Simulation summary

Within r²SCAN, substitutional N on the O site (4-fold site) in Sr2GaTaO6 (I4/m, tetragonal) (1 in 18) is found to have a cell parameter a of 5.567 angstrom, a lattice parameter c of 7.975 angstrom, a mean dopant–neighbour distance over the 2 closest atoms of 2.021 angstrom and a ΔV_atom/V_atom of 0.788 %.

Substitutional Al on the Zn site (site 3 of 3) in MgZn5O6 (P-3m1, trigonal) (20% Al) was studied in GGA-PBE, where its cell parameter a equals 2.989 angstrom and its mean dopant–neighbour distance over the 6 closest atoms equals 2.012 angstrom.

Substitutional Cl on the O site in rutile SnO2 (1 in 32) was studied in r²SCAN, where its cell parameter a equals 4.817 angstrom, its lattice parameter c equals 3.228 angstrom, its mean dopant–neighbour distance over the 3 closest atoms equals 2.433 angstrom and its ΔV_atom/V_atom equals 3.240 %.

Within GGA-PBEsol, substitutional S on the P site in Al4N3P (P3m1, trigonal) (1 in 4) is found to have a cell parameter a of 3.260 angstrom, a lattice parameter c of 10.84 angstrom, a mean dopant–neighbour distance over the 4 closest atoms of 2.294 angstrom and a ΔV_atom/V_atom of -0.110 %.

Within GGA-PBEsol, Nb3V2N5 (Amm2, orthorhombic) is found to have a cell parameter a of 2.771 angstrom, a unit-cell parameter b of 14.27 angstrom, a lattice parameter c of 4.939 angstrom, a theoretical density of 7.665 g cm⁻³, an average nearest-neighbour interatomic distance of 2.130 angstrom and a smallest interatomic separation of 2.107 angstrom.

Within GGA-PBE, Ru substituting for Ga in GaP (P3m1) (1 in 18) is found to have a cell parameter a of 3.878 angstrom, a lattice parameter c of 6.375 angstrom, a mean dopant–neighbour distance over the 4 closest atoms of 2.278 angstrom and a ΔV_atom/V_atom of -0.471 %.

Within GGA-PBEsol, substitutional Zn on the Ag site in Cu3AgI4 (P-43m, cubic) (1 in 4) is found to have a cell parameter a of 6.110 angstrom, a mean dopant–neighbour distance over the 4 closest atoms of 2.827 angstrom and a ΔV_atom/V_atom of 0.680 %.

ordered InSb0.75P0.25 (P-43m, cubic) was studied in GGA-PBE, where its cell parameter a equals 6.466 angstrom.

KLiTa2O6 (C2) was studied in GGA-PBEsol, where its cell parameter a equals 5.269 angstrom, its unit-cell parameter b equals 9.541 angstrom, its lattice parameter c equals 5.483 angstrom, its theoretical density equals 6.074 g cm⁻³, its average nearest-neighbour interatomic distance equals 2.038 angstrom and its interaxial angle β in the conventional cell equals 91.19 deg.

Within GGA-PBEsol, substitutional F on the O site (next to 1 Ti) in Ba2ZrTiO6 (P4mm, tetragonal) (1 in 24) is found to have a cell parameter a of 5.749 angstrom, a lattice parameter c of 4.157 angstrom, an average distance from the dopant site to its nearest neighbor of 2.239 angstrom and a ΔV_atom/V_atom of -0.057 %.

In4PAsSb2 (P3m1, trigonal) (under -0.75% of biaxial strain in the (0001) plane (on the ordered crystal's own axes)) was studied in GGA-PBEsol, where its cell parameter a equals 4.369 angstrom and its lattice parameter c equals 14.60 angstrom.

WAl12 (Im-3, cubic) was studied in r²SCAN, where its cell parameter a equals 7.532 angstrom. Experiment gives it a = 7.58 Å (powder diffraction).